- trigonal RuMo₂ (space group No. 164): MACE-MPA-0 (machine-learned potential) formation energy 0.17 eV/atom
- CdHgAsBr (space group P3m1): PBE+D3(BJ) formation energy -0.24 eV/atom
- CaAg4Sb2 (space group R-3m): GGA-PBE formation energy -0.28 eV/atom
- PbZnSe2 (space group R-3m): SevenNet-0 (machine-learned potential) formation energy -0.46 eV/atom
- monoclinic YScGa₄N₆ (space group No. 8): GGA-PBEsol formation energy -0.94 eV/atom
- monoclinic InGaNSb (space group No. 8): r2SCAN meta-GGA (remark: doubtful: it includes the strain energy of another functional's geometry) formation energy 0.01 eV/atom
- monoclinic In₃P₂As (space group No. 8): GGA-PBEsol formation energy -0.19 eV/atom
- cubic rhodium dioxide (RhO₂) (space group No. 225): BLYP formation energy -0.61 eV/atom [expt.: RhO2 (P42/mnm): formation enthalpy = -244.9 kJ/mol (powder, 298.15 K, solid-state EMF cell)]
- tetragonal FePtNi₆ (space group No. 123): PET-OMat-S (machine-learned potential) formation energy -0.07 eV/atom
- rhombohedral LaSc₂LuO₆ (space group No. 146): GGA-PBEsol formation energy -3.57 eV/atom
- tetragonal ScNbSi₄ (space group No. 139): GGA-PBE formation energy -0.18 eV/atom
- trigonal Cd₂BiBr (space group No. 156): GGA-PBEsol formation energy -0.17 eV/atom